Computed values

Crystal & Space group & Case & experiment & Method & Remark & Result \\
\hline
2H-metallic silver & - & -1% biaxial strain in the (11-20) plane & unstrained Ag (P63/mmc): volume 17.81 Å³/atom (diffraction) & DFT-LDA & - & volume 16.0 Å3/atom \\
Ti$_{2}$CCl$_{2}$ & P$\bar{3}$m1 & - & - & rVV10 & - & density of states N(E) averaged over approximately E$_{F}$ ± 0.2 eV 0.336 states/eV per atom \\
AuCu$_{2}$SiS$_{4}$ & I$\bar{4}$2m & - & - & TM & doubtful: it includes the strain energy of another functional's geometry & E$_{f}$ -0.28 eV per atom \\
BaTiP$_{2}$S$_{8}$ & P$\bar{3}$ & +4.5% biaxial strain in the (0001) plane, other dimensions held & - & DFT (PBEsol) & - & calculated band gap E$_{g}$ 0.77 eV \\